Calculated properties

Calculations on AlB₂P₂As [I4̄m2] with GGA-PBEsol (remark: doubtful) yield a static dielectric constant κ of 11.2.

With PET-MAD-S 1.6 (machine-learned potential), we obtain for LaAuZnAl₂ [I4̄m2] a volume of 20.3 Å3/atom.

Calculations on TaMoW₃ [I4mm] with SevenNet-l3i5 (machine-learned potential) yield a single-crystal elastic constant C44 of 69.17 GPa, a polycrystalline Poisson's ratio ν (Hill average) of 0.386, a longitudinal acoustic velocity (polycrystalline average) of 4.701 km/s, a transverse sound velocity v_t of the polycrystalline aggregate of 2.028 km/s and a θ_D from the mean sound velocity of 268.4 K.

Calculations on InSiS3 [P-31m] (+1% biaxial strain in the (0001) plane) with r2SCAN+D4 yield a strain-induced change in total energy of 2.205 meV/atom and an average in-plane normal stress (+ tensile, − compressive) of 1.581 GPa.

With MACE-MPA-0 (machine-learned potential), we obtain for thortveitite-type chromium(II) pyrophosphate (remark: not the ground state) a lowest optical phonon frequency at Γ (imaginary shown as negative) of 37.16 cm⁻¹.

Calculations on SnZrSSe₃ [P3m1] with SCAN (remark: doubtful: it includes the strain energy of another functional's geometry) yield a formation energy per atom of -0.96 eV atom⁻¹.

With rMS-RPBEl, we obtain for WC-type zirconium monosulfide a volume of 17.9 Å3/atom. Experimentally, ZrS (P4/nmm) has a volume of 19.88 Å³/atom (diffraction).

With r²SCAN, we obtain for CaAg₂Ge₂ [I4/mmm] (+2% uniaxial deformation along [110]) a lowest optical phonon frequency at Γ (imaginary shown as negative) of 57.07 cm⁻¹.